DFT results

At the revPBE+D3 level, perovskite TbMnO$_{3}$ shows a high-frequency dielectric constant of 8.44. Measurements on it find an electronic permittivity of 5.4 (orthorhombic perovskite, single crystal, along c, fit to infrared reflectivity). According to r²SCAN, cubic SrGeO$_{3}$ has a single-crystal elastic constant C33 of 332 GPa, a single-crystal elastic constant C44 of 163 GPa and a single-crystal elastic constant C66 of 163 GPa. According to r²SCAN, CuHg(SeO$_{3}$)$_{2}$ (P2$_{1}$/c) has an average volume per atom of 14.8 Å3/atom. When CuHg(SeO3)2 (P21/c) is measured, the volume is 14.51 Å³/atom (293 K, diffraction). According to LDA, MnSO$_{4}$ (Cmcm) has a spin magnetic moment μ$_{S}$ on the manganese atom of 3.99 μB. Experimentally, it has an ordered moment of 4.8 μB (for Mn, 4.2 K, neutron powder diffraction). At the optB86b-vdW level, K (Im-3m) shows an isotropic modulus of rigidity of 1.34 GPa, a Young's modulus (isotropic average) of 3.60 GPa, a ν$_{iso}$ of 0.342, a single-crystal elastic constant C11 of 4.3 GPa, a single-crystal elastic constant C12 of 3.5 GPa and a single-crystal elastic constant C13 of 3.5 GPa. Experimentally, it has a shear modulus of 1.3 GPa (bcc), a Young's modulus of 3.5 GPa (bcc, 83 K), a Poisson's ratio of 0.35 (bcc, 298 K, annealed), a C11 of 3.71 GPa (single crystal) and a C12 of 3.1 GPa (cubic, single crystal, 298 K, adiabatic). According to LAK, GdCd$_{4}$O(BO$_{3}$)$_{3}$ (Cm) has an E$_{f}$ of -2.29 eV/atom. According to revPBE, cubic Fe$_{3}$O$_{4}$ (remark: the same as without the splitting, since it is a metal in revPBE) has an ω$_{max}$(Γ) with LO-TO splitting of 586 1/cm. At the r²SCANh level, sylvanite (AgAuTe$_{4}$) shows an a of 9.001 angstrom, a cell parameter along the b axis of 4.648 angstrom, a lattice constant c of 10.195 angstrom and a lattice parameter β of 123.81 °. When AgAuTe4 (P2/c) is measured, b = 4.478 Å (X-ray structure refinement, on the paper's own axes). According to HSE, Bi$_{3}$FeMo$_{2}$O$_{12}$ (C2/c) (on the r2SCAN+U structure) (remark: on the structure from r²SCAN+U, of the electrons alone, at long wavelengths) has an optical refractive index of 2.26 and an optical birefringence of 0.0974. According to vdW-DF2, Na$_{7}$Co$_{2}$O$_{6}$ (C2/c) has an E$_{f}$ of -1.60 eV/atom. At the HSE06+D3 level, inverse perovskite LiBaF$_{3}$ shows an average volume per atom of 12.3 Å3/atom. At the revPBE level, perovskite KMgF$_{3}$ (remark: of the electrons alone, at long wavelengths) shows an optical refractive index of 1.42 and an optical birefringence of 0.000. In experiments on KMgF3 (Pm-3m), the refractive index is 1.404 (at 632.8 nm).